Q: What does DFT-PBE give for alpha-calcium difluoride (-1% equibiaxial strain in (001)) (remark: without LO-TO splitting)?
A: The maximum zone-center phonon frequency (no LO-TO splitting) is 318 cm^-1.
In experiments on unstrained CaF2 (fluorite, Fm-3m), the highest zone-centre phonon is 320 cm⁻¹ (Raman spectroscopy).

Q: What does DFT (LDA) give for TiO$_2$ (titanium(IV) oxide) [P4$_2$/mnm] (with the lattice vectors of SnO$_2$) (remark: without LO-TO splitting)?
A: The maximum zone-center phonon frequency (no LO-TO splitting) is 660 cm^-1.
Experiment gives unstrained TiO2 (rutile, P42/mnm) a highest zone-centre phonon of 826 cm⁻¹ (single crystal, B2g mode).

Task: estimate the PBE+D3(BJ) result for Al$_2$SSe [P$\bar{6}$m2] (with the lattice vectors of Ga$_2$SeS) (remark: without LO-TO splitting).
Answer: maximum zone-center phonon frequency (no LO-TO splitting) 477 cm^-1

Task: estimate the MACE-MPA-0 (machine-learned potential) result for AsIn$_4$NSb$_2$ [R3m] (remark: without LO-TO splitting).
Answer: maximum zone-center phonon frequency (no LO-TO splitting) 488 cm^-1

Task: estimate the DFT (LDA) result for GeSiSn$_2$ [P$\bar{4}$m2] (at 3 gigapascals) (remark: without LO-TO splitting).
Answer: maximum zone-center phonon frequency (no LO-TO splitting) 366 cm^-1

Q: What does DFT-PBEsol give for cubic double perovskite barium yttrium niobate (-1.5% [111] uniaxial strain) (remark: without LO-TO splitting)?
A: The maximum zone-center phonon frequency (no LO-TO splitting) is 811 cm^-1.
When unstrained Ba2YNbO6 (Fm-3m) is measured, the highest zone-centre phonon is 806 cm⁻¹ (powder, Raman).

Task: estimate the r2SCAN+D4 result for t-tellurium (+2% equibiaxial strain in (0001)) (remark: without LO-TO splitting).
Answer: maximum zone-center phonon frequency (no LO-TO splitting) 142 cm^-1
Experiment gives unstrained Te (P3221) a highest zone-centre phonon of 142 cm⁻¹ (Raman).

Q: What does DFT (r2SCAN) give for BaSe [Fm-3m] (on the lattice of SrSe) (remark: without LO-TO splitting)?
A: The maximum zone-center phonon frequency (no LO-TO splitting) is 148 cm^-1.
Measurements on unstrained BaSe (Fm-3m) find a highest zone-centre phonon of 100 cm⁻¹ (infrared reflection TO mode).